Volume, by material and method

NaCuSe (P4/nmm): calculated: r2SCAN 18.68 Å³/atom; RPBE 20.68 Å³/atom; revPBE 20.32 Å³/atom; PBE 19.38 Å³/atom; LDA 17.53 Å³/atom; PET-OMat-S (machine-learned potential) 19.15 Å³/atom; PBEsol+D3(BJ) 17.27 Å³/atom; SevenNet-l3i5 (machine-learned potential) 19.2 Å³/atom | lab: 19.11 Å³/atom (diffraction)
C3H9ClOPdS (P21/c): calculated: r2SCAN+rVV10 10.41 Å³/atom | lab: 10.75 Å³/atom (100 K, diffraction)
YbPd2Si (Pnma): calculated: r2SCAN 17.36 Å³/atom; PBEsol 16.94 Å³/atom; PET-OMat-S (machine-learned potential) 17.27 Å³/atom | lab: 16.92 Å³/atom (298 K, diffraction)
wurtz-stannite Cu2CdSiS4: calculated: AM05 18.78 Å³/atom; HSE06 19.49 Å³/atom; PBE0 19.45 Å³/atom; vdW-DF-cx 18.9 Å³/atom; r2SCAN 19.11 Å³/atom; LDA 18.09 Å³/atom; PBEsol 18.65 Å³/atom; PBE 19.59 Å³/atom | lab: 19.24 Å³/atom (diffraction)
CsU2O4F5 (Cmcm): calculated: r2SCAN 19.14 Å³/atom | lab: 18.56 Å³/atom (293 K, diffraction)
HfCo3B2 (P6/mmm): calculated: PBEsol 9.939 Å³/atom; revPBE 10.44 Å³/atom; r2SCAN+rVV10 9.959 Å³/atom; r2SCAN 10.03 Å³/atom; PBE 10.21 Å³/atom; SevenNet-l3i5 (machine-learned potential) 10.26 Å³/atom; HSE06 9.925 Å³/atom; MACE-MPA-0 (machine-learned potential) 10.1 Å³/atom | lab: 10.27 Å³/atom (diffraction)
Ba3Sb2O (Pbam): calculated: r2SCAN 34.24 Å³/atom; r2SCAN+rVV10 33.48 Å³/atom | lab: 33.35 Å³/atom (293 K, diffraction)
Na2S2O8 (P-1): calculated: PBEsol 13.01 Å³/atom; MACE-MPA-0 (machine-learned potential) 13.72 Å³/atom; HSE06 13.06 Å³/atom; r2SCAN 12.75 Å³/atom; PET-OMAD-S (machine-learned potential) 13.1 Å³/atom; r2SCAN+D3(BJ) 12.46 Å³/atom | lab: 12.66 Å³/atom (150 K, diffraction)
CaCe(CO3)2F (C2/c): calculated: r2SCAN+U 12.12 Å³/atom | lab: 12.14 Å³/atom (diffraction)
Sm(OH)2Cl (Pnma): calculated: r2SCAN 12.4 Å³/atom; HSE06+D3 11.95 Å³/atom | lab: 12.42 Å³/atom (296 K, diffraction)
RbFeP2O7 (P21/c): calculated: r2SCAN+U 13.72 Å³/atom | lab: 13.55 Å³/atom (293 K, diffraction)
Pb2V5O12 (P2/c): calculated: r2SCAN+U 13.3 Å³/atom | lab: 13.11 Å³/atom (diffraction)